Simulation summary

ZnP₂ (zinc diphosphide) (I4₁22) / HSE06 / calculated band gap: 1.7 eV [lab value: ZnP2 (P41212): band gap 2.18 eV (single crystal, 293 K)]
CoPt3 (C2/m), +3.6% biaxial strain in the (001) plane / PBEsol (remark: without LO-TO splitting) / highest optical phonon frequency at Γ: 203 cm⁻¹
wolframite-type magnesium molybdate (P2/c) / r²SCAN (remark: doubtful: two programs disagree under PBEsol) / Tr(κL)/3 at 300 K: 6.425 W m⁻¹ K⁻¹ / average lattice thermal conductivity of the isotopically pure crystal at 300 K: 6.526 W m⁻¹ K⁻¹
2H-metallic silver / PET-OMAD-S (machine-learned potential) / compression modulus: 115 GPa [lab value: Ag (fcc, Fm-3m): bulk modulus 100.7 GPa]